Computed values

According to rev-vdW-DF2, Ta2PdSe6 (space group C2/m) has a cell length a of 12.58 angstrom, a b lattice parameter of 3.379 angstrom, a c-axis length of 10.50 angstrom, a density ρ of 7.837 g/cm^3, a mean NN distance of 2.543 angstrom and an interaxial angle β in the conventional cell of 116.6 deg. Measurements on Ta2PdSe6 (C2/m) find a = 12.418, b = 3.369, c = 10.395 Å (layered monoclinic, single crystal, 100 K, synchrotron single-crystal XRD, on the paper's own axes).
At the r2SCAN+D3(BJ) level, hexagonal ZrCl3 (space group #193) shows a cell length a of 6.345 angstrom and a c-axis length of 6.006 angstrom. In the lab, it shows a = 6.384, c = 6.134 Å (powder, Guinier X-ray diffraction).
According to PBEsol, an arsenic atom occupying a selenium lattice site in wurtzite ZnSe (+0.75% (0001) epitaxial strain, dopant fraction 1/18) has a cell length a of 4.009 angstrom, a c-axis length of 6.523 angstrom, an avg. dopant–NN distance (4 neighbors) of 2.395 angstrom and a change in average atomic volume of 0.199 %.
According to PBE+D3(BJ), rhombohedral BiSbTe3 (space group #160) has a cell length a of 4.330 angstrom, a c-axis length of 30.04 angstrom, a density ρ of 7.287 g/cm^3, a mean NN distance of 3.063 angstrom and an average interlayer distance d of 10.01 angstrom.
At the PBE+D3(BJ) level, monoclinic Pt3S2Se4 (space group #12) shows a cell length a of 6.417 angstrom, a b lattice parameter of 11.12 angstrom, a c-axis length of 4.812 angstrom, a density ρ of 9.340 g/cm^3, a mean NN distance of 2.458 angstrom and an interaxial angle β in the conventional cell of 90.36 deg.
At the PBE+D3(BJ) level, monoclinic NbWS4 (space group #6) shows a cell length a of 5.611 angstrom, a b lattice parameter of 3.231 angstrom, a c-axis length of 6.171 angstrom, a density ρ of 6.311 g/cm^3, a mean NN distance of 2.417 angstrom and an interaxial angle β in the conventional cell of 107.7 deg.
According to PBE+D3(BJ), trigonal BiTe (space group #164) has a cell length a of 4.420 angstrom and a c-axis length of 23.73 angstrom. In experiments on it, a = 6.47 Å (298 K).
At the PBE level, a gold atom occupying a lead lattice site in tetragonal ordered PbZr0.5Ti0.5O3 (space group #107) (1 out of 8) shows a cell length a of 5.789 angstrom, a c-axis length of 8.369 angstrom, an avg. dopant–NN distance (4 neighbors) of 2.201 angstrom and a change in average atomic volume of -1.646 %.
According to PBEsol, orthorhombic AgBiSCl2 (space group #63) has a cell length a of 3.985 angstrom, a b lattice parameter of 13.56 angstrom, a c-axis length of 8.610 angstrom, a density ρ of 5.993 g/cm^3, a mean NN distance of 2.627 angstrom and an avg. distance from S to its 4 NNs of 2.550 angstrom. When AgBiSCl2 (Cmcm) is measured, a = 3.971, b = 13.712, c = 8.824 Å (diffraction, on the paper's own axes).
At the PBE level, Mo substituting for Ti (next to 6 N) in Ti3CN2 (space group P-3m1) (16.7% Mo) shows a cell length a of 3.017 angstrom, a c-axis length of 7.506 angstrom, an avg. dopant–NN distance (6 neighbors) of 2.185 angstrom and a change in average atomic volume of 0.751 %.
According to PBEsol, monoclinic InAlO3 (space group #12) has a cell length a of 12.84 angstrom, a b lattice parameter of 3.175 angstrom, a c-axis length of 5.927 angstrom, a density ρ of 5.318 g/cm^3, a mean NN distance of 1.848 angstrom and an interaxial angle β in the conventional cell of 101.2 deg.
At the PBEsol level, BaSrPt2As2 (space group P-3m1) shows a cell length a of 4.270 angstrom and a c-axis length of 9.246 angstrom.
According to PBEsol, orthorhombic Co2NiSi6 (space group #71) has a cell length a of 3.761 angstrom, a b lattice parameter of 5.334 angstrom, a c-axis length of 11.29 angstrom, a density ρ of 5.058 g/cm^3, a mean NN distance of 2.298 angstrom and a separation of the closest pair of atoms of 2.293 angstrom.
According to PBEsol, a calcium atom occupying a strontium lattice site in tetragonal Sr2TiNbO6 (space group #87) (1 out of 6) has a cell length a of 5.550 angstrom, a c-axis length of 7.942 angstrom, an avg. dopant–NN distance (12 neighbors) of 2.774 angstrom and a change in average atomic volume of -0.886 %.
According to PBE, a zinc atom occupying an aluminum lattice site in hexagonal AlVO4 (space group #186) (1 out of 6) has a cell length a of 5.712 angstrom, a c-axis length of 9.343 angstrom, an avg. dopant–NN distance (4 neighbors) of 1.931 angstrom and a change in average atomic volume of 2.441 %.
At the PBE+D3(BJ) level, monoclinic ordered Sn0.5Ge0.5Se2 (space group #10) shows a cell length a of 5.921 angstrom, a b lattice parameter of 3.726 angstrom, a c-axis length of 6.473 angstrom, a density ρ of 5.899 g/cm^3, a mean NN distance of 2.622 angstrom and an interaxial angle β in the conventional cell of 90.05 deg.
According to PBEsol, tetragonal NaC (space group #142) has a cell length a of 6.718 angstrom and a c-axis length of 12.50 angstrom. When it is measured, a = 6.756, c = 12.688 Å (tetragonal).
According to PBEsol, P substituting for Te (site 3 of 6) in a sheet of BiSb3Te6 (1 in 18) has a cell length a of 4.219 angstrom, a b lattice parameter of 23.68 angstrom, a thickness between the outermost atoms of 3.938 angstrom, an average distance from the dopant atom to the nearest neighboring atom of 2.514 angstrom and a relative change in area per atom of -1.378 %.
According to PBE, Ta substituting for Ti in TiNbSiGe (space group Cm) (1 in 8) has a cell length a of 8.980 angstrom, a b lattice parameter of 3.557 angstrom, a c-axis length of 4.726 angstrom, an avg. dopant–NN distance (12 neighbors) of 2.907 angstrom and a change in average atomic volume of 1.121 %.
At the PBEsol level, orthorhombic SnPbGe2 (space group #31) shows a cell length a of 4.384 angstrom, a b lattice parameter of 8.791 angstrom, a c-axis length of 6.212 angstrom, a density ρ of 6.536 g/cm^3, a mean NN distance of 2.668 angstrom and a separation of the closest pair of atoms of 2.649 angstrom.
At the PBEsol level, Sb substituting for Se (site 2 of 3) in a sheet of W3Se5S (1 in 20) shows a cell length a of 5.627 angstrom, a thickness between the outermost atoms of 3.747 angstrom, an avg. dopant–NN distance (3 neighbors) of 2.762 angstrom and a relative change in area per atom of 0.035 %.
According to PBE, an aluminum atom occupying an yttrium lattice site (site 1 of 2) in monoclinic ordered YTa0.5Nb0.5O4 (space group #5) (1 out of 4) has a cell length a of 6.832 angstrom, a b lattice parameter of 11.20 angstrom, a c-axis length of 5.019 angstrom, an avg. dopant–NN distance (8 neighbors) of 2.456 angstrom and a change in average atomic volume of -1.281 %.
According to PBE+D3(BJ), a bromine atom occupying a tellurium lattice site (3-fold site) in α-Sb2Te3 (1 out of 21) has a cell length a of 4.305 angstrom, a c-axis length of 29.74 angstrom, an avg. dopant–NN distance (3 neighbors) of 3.085 angstrom and a change in average atomic volume of 0.074 %.
According to PBEsol, monoclinic La3Al3N2O6 (space group #8) has a cell length a of 12.15 angstrom, a b lattice parameter of 5.845 angstrom and a c-axis length of 7.157 angstrom.